Computed values

At the CHGNet 0.3.0 (machine-learned potential) level, KNbO3 (space group Pm-3m, No. 221) (+2% isotropic strain within the (001) plane) shows a strain energy per atom of 12.39 meV/atom and an average in-plane normal stress (+ tensile, − compressive) of 7.183 GPa.
According to DFT-r2SCAN, Co3Ag (space group Pmmm) has a D(E) averaged from about 0.2 eV below to about 0.2 eV above E_F of 0.894 states/eV per atom, a mean Fermi speed of 3.457 10⁵ m/s, a near-E_F spin polarization of -69.01 % and a largest atomic spin magnetic moment of 1.932 μ_B.
At the SevenNet-0 (machine-learned potential) level, Ag2MnV3O8 (space group R3m, No. 160) (remark: not the ground state) shows a Voigt–Reuss–Hill shear modulus of 16.36 GPa, a Hill-averaged Young's modulus of 45.51 GPa, an elastic stiffness constant C11 of 126.0 GPa, an elastic stiffness constant C12 of 62.37 GPa, an elastic stiffness constant C13 of 43.26 GPa and an elastic stiffness constant C33 of 89.75 GPa.
According to DFT (LDA), VPt2Se6 (space group C2/m, No. 12) has a magnetic moment per atom of 0.2 μB per atom.
At the DFT-PBE level, BaSrTi2O6 (space group Imm2) (+3.6% biaxial strain in the (010) plane, other dimensions held) shows a calculated E_g^dir of 2.536 eV. Measurements on BaSrTi2O6 (alloy, Pm-3m) find a smallest direct gap of 3.96 eV (film, optical transmittance).
At the MACE-MPA-0 (machine-learned potential) level, Fe3PdN (space group Pm-3m) shows a bulk elastic modulus of 143 GPa.
At the DFT-PBEsol level, BaSrHfSnO6 (space group F-43m, No. 216) shows a unit-cell parameter a of 8.212 angstrom, a ρ_calc of 7.413 g/cm^3 and a mean nearest-neighbor separation of 2.222 angstrom.
According to PET-OMat-S (machine-learned potential), CaMg14Nb (space group P-6m2, No. 187) (+1.6% isotropic strain within the (0001) plane) has a strain energy per atom of 3.073 meV/atom and an average in-plane normal stress (+ tensile, − compressive) of 1.286 GPa.